First-principles data

[PBE+D3(BJ)] InGa2N3 in Cmc21, (100) surface, 9.9 Å film: valence band maximum below the vacuum level = 6.1 eV
[GGA-PBE] O₄TeZn in Pnma, (100) surface plane, 9.7 Å film: surface energy per unit area = 1.2 J m⁻²
[r2SCAN+D3(BJ)] ordered Sr₀.₃₇₅Ca₀.₆₂₅ in I4/mmm: mean atomic volume = 47 Å3/atom
[GGA-PBEsol] ordered AgAsS₁.₅Se₁.₅ in Cm: formation energy = 0.0 eV atom⁻¹
[HSE06] ordered Cd₀.₅Zn₀.₅O in P3m1, under -2.4% of biaxial strain in the (0001) plane (on the ordered crystal's own axes): calculated widest band gap in the vicinity of the Fermi level = 1.411 eV, calculated highest occupied to lowest unoccupied eigenvalue gap = 1.411 eV
[rev-vdW-DF2] ordered W₀.₅Mo₀.₅Se₂ in P6̄m2, neutral Mo monovacancy (V_{Mo}), 24-atom cell, from the pure elements: formation energy = 5.1 eV
[r2SCAN0] Sb2Se3 in Pnma, sheet, 2 layers: E_vac − E_CBM = 3.8 eV [expt.: Sb2Se3 (Pnma): electron affinity = 4.15 eV]
[LAK] Mg3P2 in P-3m1, (11-20) surface, 12.4 Å film (remark: doubtful: it includes the strain energy of another functional's geometry): surface energy per unit area = 0.9 J m⁻²
[PBE+D3(BJ)] ordered In₀.₂₅Ga₀.₇₅Te₀.₅Se₀.₅ in P3m1: a = 3.989 Å, cell parameter along the c axis = 16.33 Å
[GGA-PBEsol] RuCoGeSi in P21, (100) surface, 13.9 Å film: total magnetic moment per atom = 0.1 Bohr magnetons per atom
[r²SCAN] NbZn₂Zr in Amm2, (010) surface plane, 7.9 Å film: E_vac − EF = 3.5 eV
[GGA-PBEsol] HfSe₂ in P2₁/c, (001) surface plane, 13.2 Å film: E_vac − E_CBM = 4.5 eV
[GGA-PBE] WMoGe2Si2 in C2/m: formation energy = -0.2 eV atom⁻¹
[r²SCAN] AlCo₂ in P3̄m1, (112̄0) surface plane, 4.0 Å film (remark: doubtful: it includes the strain energy of another functional's geometry): surface energy per unit area = 2.3 J m⁻²
[GGA-PBE] AlCu in P-1: density of states N(E) averaged over approximately EF ± 0.4 eV = 0.217 states/eV per atom
[LDA] SrAlGe in P-6m2, (11-20) surface, 10.8 Å film: calculated band-gap energy = 0.0 eV [expt.: bulk SrAlGe (P-6m2): band gap = 0 eV (a metal, no gap)]
[r²SCAN] α-H₂NNa, neutral interstitial N (Nᵢ), 32-atom cell: maximum atomic displacement in the host lattice = 0.947 Å
[GGA-PBEsol] C38-type AlGeMn, (100) surface plane, 9.6 Å film: total magnetic moment per atom = 0.7 Bohr magnetons per atom
[LDA] wurtzite BP, neutral B monovacancy (V_{B}), 36-atom cell: calculated widest band gap in the vicinity of the Fermi level = 0.431 eV, calculated highest occupied to lowest unoccupied eigenvalue gap = 0.000 eV [expt.: undoped BP (F-43m): band gap = 2.0 eV (300 K)]
[r²SCAN] delta-HfN: mean atomic volume = 12 Å3/atom [expt.: volume = 11.53 Å³/atom (diffraction)]
[PET-OMAD-S+D3(BJ) (machine-learned potential)] ordered Cd₀.₇₅Zn₀.₂₅Se in P4̄3m, Zn-site Ga (Ga_{Zn}), 1 in 4: ΔE_sub = 0.4 eV
[GGA-PBE] ordered Ge₀.₂₅Si₀.₇₅ in R3m, neutral Si monovacancy (V_{Si}) (next to 3 Ge and 1 Si), under +1% of biaxial strain in the (0001) plane ({111} on the underlying cubic axes), 52-atom cell (remark: doubtful): net spin magnetic moment per cell = 0.000 Bohr magnetons
[r2SCAN+rVV10] BiGaO₃ in R3c: calculated smallest direct gap = 3.688 eV
[HSEsol] HfZr2TiO8 in I-4, Sb substituting for Ti, 1 in 4: calculated widest band gap in the vicinity of the Fermi level = 2.857 eV, calculated highest occupied to lowest unoccupied eigenvalue gap = 1.079 eV, net spin magnetic moment per cell = 1 Bohr magnetons, maximum site-projected spin moment = 0.252 Bohr magnetons